Calculated properties

PbU [P4/mmm]
functional: PBEsol
average DOS within approximately ±0.2 eV of the Fermi level: 2.592 states/eV per atom
average band velocity magnitude at EF: 1.869 10⁵ m/s
spin polarization near EF: 60.32 %
largest local spin magnetic moment μ_spin: 2.588 μ_B

In3B2As5 [Imm2], -1.5% biaxial strain in the (100) plane
functional: PBEsol
mean atomic volume: 21.0 Å^3/atom

AgLaSb [P63/mmc]
functional: LDA
remark: doubtful: it includes the strain energy of another functional's geometry
formation energy from the elements: -0.79 eV atom⁻¹

beta-CuRbC2
functional: HSE06+BSE
median photon energy hν for optical transitions: 3.837 eV

chromium monosulfide (CrS) [P63/mmc]
functional: PET-OMat-S (machine-learned potential)
remark: not the ground state
mean atomic volume: 14.9 Å^3/atom
measured: volume 14.81 Å³/atom (diffraction)

N-niobia [C2/m], -2.4% biaxial strain in the (001) plane
functional: PBEsol
remark: doubtful: the cell isn't fully relaxed
mean atomic volume: 13.5 Å^3/atom
measured: unstrained Nb2O5 (C2/c): volume 11.91 Å³/atom (diffraction)

Cl [Cmce], at 6 GPa
functional: vdW-DF-cx
conduction-band effective mass: 4.40 m_e

ordered Mg3Pd4Sb0.5As0.5 [P2/m], +1% biaxial strain in the (001) plane
functional: PET-MAD-S 1.6 (machine-learned potential)
strain energy Es: 1.806 meV atom⁻¹
average in-plane normal stress (+ tensile, − compressive): 1.801 GPa

La3Cu4Sn4 [I-43m]
functional: r2SCAN
average DOS within approximately ±0.4 eV of the Fermi level: 0.569 states/eV per atom

Zr2TiSe3Te2S [Cm], on the lattice of HfZr2Se3Te2S
functional: LDA
average DOS within approximately ±0.2 eV of the Fermi level: 0.247 states/eV per atom

VZr2S2Se4 [P3m1]
functional: HSE06+D3(BJ)
largest local spin magnetic moment μ_spin: 1.349 μ_B

GaNi6Mn [P4/mmm], -2.4% uniaxial strain along [001]
functional: WC
average DOS within approximately ±0.2 eV of the Fermi level: 0.907 states/eV per atom
spin polarization near EF: -18.58 %
largest local spin magnetic moment μ_spin: 2.957 μ_B

half-Heusler NiErSb
functional: PBEsol
net spin moment: 0.95 μB per atom

ordered CsK0.5Rb0.5Se3 [Cm], on the lattice of Cs2KRbTe6
functional: r2SCAN
nearest-neighbor distance averaged over all atoms: 2.851 Å
average first-shell bond length around the Se site: 2.384 Å

ordered Zr4FeIn0.5Ga2.5 [I4/mmm]
functional: PET-OMat-S (machine-learned potential)
remark: doubtful: it relaxed to a cell whose proportions differ from the given one's by over 8%
arithmetic mean of the Voigt and Reuss shear moduli: 30.93 GPa
E_VRH: 84.25 GPa
c11: 135.6 GPa
c12: 69.92 GPa
c13: 92.79 GPa
c33: 141.8 GPa

Ti4CoCu [P4/mmm], +1% biaxial strain in the (110) plane
functional: SCAN+rVV10
calculated band gap: 0.00 eV

ordered Sn2ZnS1.5Se1.5 [C2/m], at 3 GPa
functional: PBEsol
mean atomic volume: 21.4 Å^3/atom

strontium titanium oxide (SrTiO3) [Amm2], on the lattice of BaTiO3
functional: PBEsol
conduction-band effective mass: 0.79 m_e
measured: SrTiO3 (phase not stated): electron mass 5.1 m_e (7.5e+19 carriers per cm³, 4.2 K, density-of-states, all ellipsoids, n-type hydrogen-reduced, magnetic susceptibility)

SnInSb [P63mc]
functional: TM
formation energy from the elements: -0.02 eV atom⁻¹

Ga2Si2P3Br3, 2D slab
functional: PBEsol
calculated direct gap Eg,dir: 2.113 eV

ordered PbS0.5Se0.25Te0.25 [R-3m], R-3m order with 20% unlike pairs
functional: SevenNet-0 (machine-learned potential)
c44: 32.54 GPa
maximum zone-centre phonon frequency ω_max of the modelled cell: 217.3 cm^-1
total energy minus that of the R-3m configuration in which 40% of pairs are unlike: 1.208 meV atom⁻¹
Poisson's ratio νH in the Hill approximation: 0.300
longitudinal wave speed cL in a polycrystal: 3.030 km s⁻¹
polycrystalline transverse sound velocity: 1.620 km s⁻¹

Ga2Ca3O6 [I4/mmm]
functional: TASK
median photon energy hν for optical transitions: 10.67 eV

PbGeAs2 [P-4m2]
functional: PBEsol
remark: without LO-TO splitting
maximum zone-center phonon frequency (no LO-TO splitting): 227 cm^-1

YNa2SbTe4 [P2/m]
functional: vdW-DF-C09
conduction-band effective mass: 0.18 m_e